DFT results

Al5PbRu6 (Cmmm, #65) by SCAN → density of states N(E) averaged over approximately EF ± 0.4 eV 0.697 states/eV per atom
Fe2GeSbZr2 (I-42d, #122), spins alternating (001) planes by v2-sregTM → density of states N(E) averaged over approximately EF ± 0.4 eV 0.731 states/eV per atom, largest local magnetic moment (spin contribution) 1.597 μB
Co2Pd2Pt (I4mm, #107) by DFT (LDA) → magnetization M 0.8 Bohr magnetons per atom
Ta4V5 (P-3m1, #164) by DFT (LDA) (remark: doubtful: it includes the strain energy of another functional's geometry) → formation enthalpy 0.0 eV atom⁻¹
Hf2Zr2S7Se (P3m1) by r2SCAN+D3(BJ) → formation enthalpy -1.8 eV atom⁻¹
Al5As2InNP3 (Pm, #6) by DFT-r2SCAN → mean atomic volume 20 Å³ per atom
GaMg2 (Pnma, #62) by DFT-r2SCAN → mean atomic volume 20 Å³ per atom; vs experiment: GaMg2 (P-62c): volume 20.15 Å³/atom (diffraction)
C13H12N2O2 (P-1, #2), at 1 GPa by rVV10 → computed min. direct gap 2.162 eV
thortveitite-type O7V2Zn2 by DFT-r2SCAN (remark: doubtful) → hole conductivity effective mass (directional harmonic mean) 2.397 m_e
Ba2LiAg3Sn4 (P-4m2) by DFT-r2SCAN → volumetric mass density 6.684 g/cc, avg. NN distance rNN 2.981 Å, a-axis lattice constant 4.818 Å, cell parameter along the c axis 11.56 Å, average nearest-neighbor distance at the 4-coordinate Li site 2.808 Å
Al5Cu3NiPt (P4mm, #99) by BEEF-vdW → mean atomic volume 13 Å³ per atom
3R-NbS2 (R3m), +3% uniaxial strain along [11-20], other dimensions held by DFT (LDA) (remark: doubtful: the average over energy may be far from the value at the Fermi level itself, and can even change the other way) → density of states N(E) averaged over approximately EF ± 0.2 eV 0.927 states/eV per atom